Calculated properties

According to GGA-PBEsol, monoclinic Sr2NbN3 (space group C2/c) (+1% (001) biaxial strain) has a V/N of 17.5 Å³/atom.
At the PET-MAD-S 1.6 (machine-learned potential) level, MoRh8 (space group I4/mmm) shows a V/N of 13.8 Å³/atom.
At the r²SCAN level, Sc3Ag2Hg (space group P4/mmm) shows a V/N of 20.4 Å³/atom.
As measured, Mg2Si (Fm-3m) has a volume of 21.34 Å³/atom (diffraction). At the PET-OMAD-S (machine-learned potential) level, Mg2Si (space group Fm-3m) shows a V/N of 21.1 Å³/atom.
At the HSE level, LuMn2Sn2 (space group I4/mmm) (-1.5% biaxial strain in the (100) plane) (remark: not the ground state) shows a V/N of 22.7 Å³/atom.
In experiments on unstrained Al4CO4 (Cmc21), the volume is 12.46 Å³/atom (diffraction). At the MACE-MPA-0 (machine-learned potential) level, orthorhombic Al4CO4 (space group Cmc2_1) (uniaxial [100] strain of +1%) shows a V/N of 12.6 Å³/atom.
At the GFN1-xTB (tight binding) level, orthorhombic Ag3BrI2 (space group Imm2) shows a V/N of 34.5 Å³/atom.
According to HSE06+D3, fcc Ar (remark: doubtful: two programs disagree under rVV10) has a V/N of 42.5 Å³/atom.